Calculated properties

Q: What does LDA give for La2 Tl1 (space group P6_3/mmc, No. 194) (remark: doubtful: it includes the strain energy of another functional's geometry)?
A: The energy of formation is -0.35 eV/atom.

Q: What does PBEsol give for Li2TaAsO6 (space group R-3)?
A: The bulk modulus is 172 GPa.

Task: estimate the PBE result for GeSiC2 (space group P-6m2) (+1% uniaxial strain along [0001]).
Answer: calculated band gap 1.38 eV

Task: estimate the LDA result for Hg1 S3 Zn2 (space group P3m1, No. 156) (-1% biaxial strain in the (0001) plane).
Answer: mean electron mass 0.10 m_e

Q: What does HSE06@PBE give for As3 P1 S12 Zr2 (space group Pm, No. 6)?
A: The calculated smallest direct gap is 2.291 eV.

Q: What does SCAN give for Mn1 Si2 Sr1 (space group I4/mmm, No. 139) (at 2 GPa)?
A: The net moment is 0.63 μB/atom.

Q: What does PBEsol give for Bi2 Ni3 Sn2 (space group Cm, No. 8) (-3% biaxial strain in the (010) plane, other dimensions held)?
A: The mean in-plane stress, positive in tension is -8.012 GPa.

Task: estimate the PBE0 result for NaBiS2 (space group R-3m) (at 3 GPa).
Answer: calculated band gap 2.81 eV
Measurements on NaBiS2 (alloy, Fm-3m) find a band gap of 1.4 eV (nanostructure, optical absorption).